Within PET-MAD-S 1.6 (machine-learned potential), BGaAl2Sb4 in Cm (remark: without LO-TO splitting) is found to have a highest zone-center phonon of 516 cm⁻¹.
PbSi5C6 in #156 was studied in DFT (r2SCAN), where its computed band gap equals 0.51 eV.
When Zn0.75Mg0.25S (alloy, P63mc) is measured, the band gap is 3.95 eV (film, 300 K, optical transmission). MgZn3S4 in #156 was studied in hybrid DFT (HSE06), where its computed band gap equals 3.59 eV.
FeCo9 in #187 (3 GPa) was studied in DFT (LDA), where its density of states within about 0.2 eV of the Fermi level equals 1.017 states/eV per atom, its spin polarisation near the Fermi level equals -45.72 % and its largest spin moment on one atom equals 2.114 μB.
Within LDA+SOC, an isolated sheet of MoW3S8 is found to have a computed smallest direct gap of 1.642 eV.
Within DFT (r2SCAN), Pb3In2O5F2 in #139 is found to have a volume of 15.7 Å³ per atom.
Within DFT-PBEsol, LiRhSc2 in #225 is found to have a density of states within about 0.2 eV of the Fermi level of 0.625 states/eV per atom and a mean Fermi velocity of 4.036 10⁵ m/s.
Within DFT-PBEsol, Ni2Ag3Al3 in #99 (with the lattice vectors of Ni2Cu3Al3) is found to have a density of states within about 0.2 eV of the Fermi level of 0.302 states/eV per atom.
BaTiO2S in #25 was studied in DFT-PBEsol (remark: without LO-TO splitting), where its highest zone-center phonon equals 760 cm⁻¹.
AlBN2 in P-6m2 was studied in r²SCAN0, where its computed band gap equals 4.67 eV.
Within SevenNet-l3i5 (machine-learned potential), LiNa2CuSe2 in #187 (-1% (0001) biaxial strain) (remark: without LO-TO splitting) is found to have a highest zone-center phonon of 440 cm⁻¹.
Within DFT-PBEsol, SiC3 in Imm2 is found to have a longest distance from Si to its first shell of neighbours of 1.922 Å.
C3Si7 in #44 was studied in DFT-PBE (remark: doubtful: it includes the strain energy of another functional's geometry), where its formation energy equals 0.15 eV per atom.
Within SevenNet-0+D3(BJ) (machine-learned potential), KLiBi2O6 in R3 is found to have an elastic constant C44 of 53.25 GPa, a Poisson's ratio (Hill average) of 0.267, a longitudinal speed of sound in a polycrystal of 4.690 km/s, a transverse speed of sound in a polycrystal of 2.644 km/s and an elastic Debye temperature of 364.7 K.
As measured, unstrained KLiTe (P4/nmm) has a volume of 30.12 Å³/atom (diffraction). Within DFT-PBE, KLiTe in #129 (+1% (001) biaxial strain) is found to have a volume of 30.7 Å³ per atom.
Within DFT-PBE, SbIn2P3 in #187 is found to have a density of 5.582 g/cm³, a mean distance to the nearest neighbour of 2.794 Å, a lattice constant a of 3.852 Å, a lattice constant c of 10.29 Å and a mean distance from the P site to its 6 nearest neighbours of 2.808 Å.
Pt2NiCu9 in #123 (+2.4% [001]/[100] shear strain) was studied in DFT-PBEsol, where its mean distance to the nearest neighbour equals 2.508 Å, its shortest distance from Pt to its first shell of neighbours equals 2.560 Å and its longest distance from Pt to its first shell of neighbours equals 2.625 Å.
Within DFT (LDA), Si2CGe in #8 (-2.4% [100] uniaxial strain) is found to have a density of states within about 0.4 eV of the Fermi level of 0.128 states/eV per atom, an energy relative to the unstrained cell of 5.963 meV/atom and a uniaxial stress, positive in tension of -5.440 GPa.
Sc7InN8 in R-3m was studied in revPBE (remark: doubtful: the gap is so narrow that the bands may be inverted), where its hole mass (harmonic mean over directions) equals 0.399 m_e.
Co3Fe in C2/m was studied in MACE-MPA-0 (machine-learned potential), where its lowest optical phonon at the zone centre (negative if imaginary) equals 98.78 cm⁻¹.
spinel magnesium indium oxide in #227 was studied in DFT (LDA), where its computed smallest direct gap equals 1.935 eV.
Within BLYP, Ca2GeO4 in Pbam is found to have a computed smallest direct gap of 3.018 eV.
In7Sn in #187 was studied in TPSS, where its volume equals 26.5 Å³ per atom.
Within PBE+U, CsKNiF4 in P4/mmm is found to have a largest spin moment on one atom of 1.830 μB.